Computed values

r2SCAN+rVV10 gives Pd2BrCl3 (P-1) a frequency of the most intense infrared-active mode of 319 1/cm, a band strength A of the most intense infrared absorption of 163 km/mol per formula unit, a total IR intensity per unit volume of 2.73 km/mol per Å³ and a highest zone-centre vibrational wavenumber excluding the longitudinal-optical (LO) shift of 322 1/cm. DFT-r2SCAN gives half-Heusler TiCoSb (F-43m) a frequency of the most intense infrared-active mode of 261 1/cm, a band strength A of the most intense infrared absorption of 2142 km/mol per formula unit, a total IR intensity per unit volume of 44.10 km/mol per Å³, a ratio of strongest-line to total infrared intensity (I_max/I_tot) of 97 % and a highest zone-centre vibrational wavenumber excluding the longitudinal-optical (LO) shift of 261 1/cm. Experimentally, it has a highest zone-centre phonon of 264 cm⁻¹ (half-Heusler, 300 K, Raman spectroscopy). PBEsol+U gives Rb4Fe3Cl12 (I4/mmm) a frequency of the most intense infrared-active mode of 70 1/cm, a band strength A of the most intense infrared absorption of 870 km/mol per formula unit, a total IR intensity per unit volume of 8.26 km/mol per Å³, a ratio of strongest-line to total infrared intensity (I_max/I_tot) of 22 % and a highest zone-centre vibrational wavenumber excluding the longitudinal-optical (LO) shift of 349 1/cm. DFT-r2SCAN gives BaLu2O4 (Pnma) a frequency of the most intense infrared-active mode of 253 1/cm, a band strength A of the most intense infrared absorption of 1900 km/mol per formula unit, a total IR intensity per unit volume of 52.16 km/mol per Å³, a ratio of strongest-line to total infrared intensity (I_max/I_tot) of 35 % and a highest zone-centre vibrational wavenumber excluding the longitudinal-optical (LO) shift of 582 1/cm. r2SCAN+rVV10 gives Pd3SeS3Cl2 (Cm) a frequency of the most intense infrared-active mode of 312 1/cm, a band strength A of the most intense infrared absorption of 187 km/mol per formula unit, a total IR intensity per unit volume of 4.77 km/mol per Å³, a ratio of strongest-line to total infrared intensity (I_max/I_tot) of 21 % and a highest zone-centre vibrational wavenumber excluding the longitudinal-optical (LO) shift of 423 1/cm. r2SCAN+D4 predicts that thiophosphoryl fluoride (Pnma) has a frequency of the most intense infrared-active mode of 949 1/cm, a band strength A of the most intense infrared absorption of 502 km/mol per formula unit, a total IR intensity per unit volume of 13.84 km/mol per Å³ and a highest zone-centre vibrational wavenumber excluding the longitudinal-optical (LO) shift of 1011 1/cm. r2SCAN+rVV10 predicts that CsBiP2S6 (P21) has a frequency of the most intense infrared-active mode of 652 1/cm, a band strength A of the most intense infrared absorption of 567 km/mol per formula unit, a total IR intensity per unit volume of 12.15 km/mol per Å³, a ratio of strongest-line to total infrared intensity (I_max/I_tot) of 18 % and a highest zone-centre vibrational wavenumber excluding the longitudinal-optical (LO) shift of 661 1/cm. PBE+U predicts that KNiAlF6 (P312) has a frequency of the most intense infrared-active mode of 540 1/cm, a band strength A of the most intense infrared absorption of 666 km/mol per formula unit, a total IR intensity per unit volume of 15.19 km/mol per Å³ and a highest zone-centre vibrational wavenumber excluding the longitudinal-optical (LO) shift of 549 1/cm. DFT-r2SCAN gives BaBePH (P3m1) a frequency of the most intense infrared-active mode of 1055 1/cm, a band strength A of the most intense infrared absorption of 2216 km/mol per formula unit, a total IR intensity per unit volume of 80.64 km/mol per Å³, a ratio of strongest-line to total infrared intensity (I_max/I_tot) of 39 % and a highest zone-centre vibrational wavenumber excluding the longitudinal-optical (LO) shift of 1522 1/cm. r2SCAN+rVV10 predicts that IrSiS (P21/c) has a frequency of the most intense infrared-active mode of 378 1/cm, a band strength A of the most intense infrared absorption of 381 km/mol per formula unit, a total IR intensity per unit volume of 27.87 km/mol per Å³, a ratio of strongest-line to total infrared intensity (I_max/I_tot) of 29 % and a highest zone-centre vibrational wavenumber excluding the longitudinal-optical (LO) shift of 530 1/cm. PBE+U predicts that magnesium ferrite (R3m) has a frequency of the most intense infrared-active mode of 301 1/cm, a band strength A of the most intense infrared absorption of 1387 km/mol per formula unit, a total IR intensity per unit volume of 74.72 km/mol per Å³, a ratio of strongest-line to total infrared intensity (I_max/I_tot) of 24 % and a highest zone-centre vibrational wavenumber excluding the longitudinal-optical (LO) shift of 639 1/cm. DFT-r2SCAN predicts that potassium phosphide (P63/mmc) (remark: with a line 81% as strong at 145 cm⁻¹) has a frequency of the most intense infrared-active mode of 167 1/cm. DFT-r2SCAN predicts that Al2Si3O8F2 (P1) has a frequency of the most intense infrared-active mode of 1101 1/cm, a band strength A of the most intense infrared absorption of 1092 km/mol per formula unit, a total IR intensity per unit volume of 61.55 km/mol per Å³, a ratio of strongest-line to total infrared intensity (I_max/I_tot) of 10 % and a highest zone-centre vibrational wavenumber excluding the longitudinal-optical (LO) shift of 1224 1/cm. DFT-r2SCAN predicts that BaPbO2 (Cc) has a frequency of the most intense infrared-active mode of 341 1/cm, a band strength A of the most intense infrared absorption of 717 km/mol per formula unit, a total IR intensity per unit volume of 38.25 km/mol per Å³, a ratio of strongest-line to total infrared intensity (I_max/I_tot) of 23 % and a highest zone-centre vibrational wavenumber excluding the longitudinal-optical (LO) shift of 454 1/cm. DFT-r2SCAN gives OsGe4P4 (P1) a frequency of the most intense infrared-active mode of 191 1/cm, a band strength A of the most intense infrared absorption of 208 km/mol per formula unit, a total IR intensity per unit volume of 10.60 km/mol per Å³, a ratio of strongest-line to total infrared intensity (I_max/I_tot) of 12 % and a highest zone-centre vibrational wavenumber excluding the longitudinal-optical (LO) shift of 427 1/cm. DFT-r2SCAN gives SrMgVN3 (P21) (remark: with a line 99% as strong at 704 cm⁻¹) a frequency of the most intense infrared-active mode of 637 1/cm.